Simulation summary

With GW (G0W0 from PBEsol), we obtain for O4SiTi [Cmmm] (+1% biaxial strain in the (001) plane) a calculated E_g (direct) of 2.896 eV.
Calculations on MgSiN2 [P3m1] with GW (G0W0 from PBE) yield a calculated E_g (direct) of 2.758 eV. In the lab, MgSiN2 (Pna21) shows a smallest direct gap of 6.35 eV (film, optical transmittance).
Calculations on As2Cu3K3 [R-3m] (+3% biaxial strain in the (0001) plane) with DFT (PBEsol) yield a calculated E_g (direct) of 1.206 eV.
Calculations on ordered MoS1.25Se0.75 [Pm] with DFT (PBEsol) yield a calculated E_g (direct) of 1.163 eV.
Calculations on Mg2HfSiO6 [R3] with PBEsol0 yield a calculated E_g (direct) of 7.286 eV.
With WC, we obtain for BInN2 [P3m1] a calculated E_g (direct) of 0.811 eV.
Calculations on ordered Ge0.25Si0.75 [Imm2] (+1% biaxial strain in the (010) plane) with GFN1-xTB (tight binding) yield a calculated E_g (direct) of 0.568 eV.
With GW (G0W0 from PBEsol), we obtain for Cl2Pb [Fm-3m] (+1.5% uniaxial strain along [110]) a calculated E_g (direct) of 5.011 eV. As measured, unstrained Cl2Pb (orthorhombic, Pnma) has a band gap of 4.88 eV (298 K).
Calculations on In2MgTe4 [I-4] (on the lattice of CdIn2Te4) with hybrid DFT (HSE06) yield a calculated E_g (direct) of 1.894 eV.
Calculations on B2Ga2InP5 [I-4m2] (+1% biaxial strain in the (001) plane, other dimensions held) with DFT (PBEsol) yield a calculated E_g (direct) of 0.397 eV.
Calculations on BiNaS2 [R-3m] with HSE03 yield a calculated E_g (direct) of 2.121 eV. In experiments on BiNaS2 (alloy, Fm-3m), the band gap is 1.4 eV (nanostructure, optical absorption).
With HSE06@PBE, we obtain for Li2TaNbO6 [R3] a calculated E_g (direct) of 5.560 eV.
Calculations on an isolated sheet of ordered TiS1.5Se0.5 (+2% uniaxial strain along a shortest lattice vector, other dimensions held) with DFT (PBE) yield a calculated E_g (direct) of 0.773 eV.
With PBE0@PBE, we obtain for In2GaAlO6 [R3] (-1.6% biaxial strain in the (0001) plane) a calculated E_g (direct) of 4.470 eV.
With DFT (PBEsol), we obtain for ordered W0.5Mo0.5O3 [P42_12] a calculated E_g (direct) of 0.593 eV.
With DFT (r2SCAN), we obtain for w-AsB a calculated E_g (direct) of 2.452 eV. Measurements on AsB (zinc blende, F-43m) find a smallest direct gap of 4.12 eV (300 K, spectroscopic ellipsometry).
With DFT (PBE), we obtain for an isolated sheet of AlGaIn4S6 (on the lattice of AlIn4GaSe6) a calculated E_g (direct) of 1.233 eV.
Calculations on W2SeTe3 [P-3m1] with HSE06@PBE yield a calculated E_g (direct) of 1.030 eV.
Calculations on HfO8Ti2Zr [I-4] (+2.4% biaxial strain in the (001) plane) with hybrid DFT (HSE06) yield a calculated E_g (direct) of 4.721 eV.
With hybrid DFT (HSE06), we obtain for SeZn [P4/nmm] a calculated E_g (direct) of 2.750 eV. Experiment gives SeZn (F-43m) a band gap of 2.58 eV (298 K).
With DFT (PBEsol), we obtain for MgSc4Se8Zn [F-43m] (-3% biaxial strain in the (001) plane) a calculated E_g (direct) of 0.327 eV.
With DFT (PBEsol), we obtain for delafossite CuRhO2 [R-3m] (+3% biaxial strain in the (0001) plane, other dimensions held) a calculated E_g (direct) of 0.994 eV.
With GFN1-xTB (tight binding), we obtain for ordered Hf0.25Ti0.75O2 [P2] (+3% biaxial strain in the (001) plane, other dimensions held) a calculated E_g (direct) of 1.868 eV.
Calculations on CdHgSSe [P3m1] (+2% biaxial strain in the (0001) plane) with PBE0 yield a calculated E_g (direct) of 1.243 eV.
With DFT (PBEsol), we obtain for Ba2O9SrTi3 [Cm] (+1% biaxial strain in the (001) plane, other dimensions held) a calculated E_g (direct) of 2.444 eV.
Calculations on HfGeO4 [P-4m2] with DFT (PBEsol) yield a calculated E_g (direct) of 0.983 eV.
With DFT (r2SCAN), we obtain for ScPbSe2I [I-4m2] (on the lattice of ScSnSe2I) a calculated E_g (direct) of 1.464 eV.
With PBE+D3(BJ), we obtain for Ba2F3H3Na2 [P-4m2] (at 12 GPa) a calculated E_g (direct) of 3.802 eV.
Calculations on ordered Sn0.5Si0.5O2 [I4_1md] (on the lattice of SnGeO4) with HSE06@PBE yield a calculated E_g (direct) of 2.933 eV.
Calculations on ordered W0.5Mo0.5Se2 [Pmma] (+1% biaxial strain in the (100) plane) with HSE06@PBE yield a calculated E_g (direct) of 1.571 eV. When unstrained W0.5Mo0.5Se2 (alloy, P63/mmc) is measured, the smallest direct gap is 1.6 eV (80 K, reflectance).
Calculations on diamond cubic Si [Fd-3m] with hybrid DFT (HSE06) yield a calculated E_g (direct) of 3.371 eV. Experiment gives it a smallest direct gap of 3.4 eV (298 K, at Γ).
Calculations on AlLaO8Ta2 [C2] (+2% biaxial strain in the (100) plane) with hybrid DFT (HSE06) yield a calculated E_g (direct) of 5.004 eV.